DFT results

crystal	symmetry	method	volume [Å³ per atom]	experiment
cubic TaN	-	MACE-MPA-0 (a learned potential that was trained on PBE), at its own relaxed structure and not DFT's	11	TaN (P6/mmm): volume 11.28 Å³/atom (diffraction)
osmium germanide (OsGe2)	C2/m	PBEsol	16	-